formula & space group & system & observed & functional & result \\
\hline
sinoite (disilicon dinitride oxide) & - & +3% biaxial strain parallel to (001) & unstrained Si2N2O (Cmc21): volume 11.81 Å³/atom (diffraction) & mBEEF & cell volume per atom 12.4 Å3/atom \\
BaRh2As & R-3m & on the lattice of BaRh2Sb & - & DFT-PBEsol & calculated energy band gap 0.00 eV \\
tetragonal Mg$_5$CdIr$_4$Ag$_2$ & I4/mmm, tetragonal & - & - & DFT-r2SCAN & cell volume per atom 16.0 Å3/atom \\
PbFCl-type zirconium oxide sulfide & - & - & - & HISS+SOC & calculated direct gap E$_g$,dir 2.019 eV \\
rhombohedral B$_7$P$_2$As$_3$Sb$_2$ & R3m, rhombohedral & - & - & DFT-HSE06 & electron effective mass 0.31 m₀ \\
tetragonal MgAg$_2$SiSe$_4$ & I-4, tetragonal & - & - & DFT-PBEsol & E$_{form}$ -0.48 eV atom⁻¹ \\
rhombohedral BaCaCuGe & R3m, rhombohedral & - & - & SOGGA11 & density of states N(E) averaged over approximately E$_F$ ± 0.2 eV 0.819 states/eV per atom; mean magnitude of the group velocity on the Fermi surface 2.600 10⁵ m/s \\
triclinic In$_2$SnTe$_5$ & P1, triclinic & - & - & v2-sregTM & electron effective mass 0.50 m₀ \\
cubic AlIn$_3$N$_4$ & P-43m, cubic & - & - & DFT-r2SCAN & birefringence (n$_e$ − n$_o$) 0.000 \\
orthorhombic Ni$_3$InSn$_2$ & Cmmm, orthorhombic & - & - & r2SCAN+rVV10 & cell volume per atom 16.8 Å3/atom \\
tetragonal Na$_2$CuPS$_4$ & I-4, tetragonal & constrained to the Ag$_2$CuPS$_4$ lattice & - & DFT-r2SCAN & calculated energy band gap 2.71 eV \\
orthorhombic thallium(I) orthovanadate & Imm2, orthorhombic & uniaxial strain ∥ [100]: -0.75% & - & DFT-HSE06 & calculated energy band gap 3.39 eV \\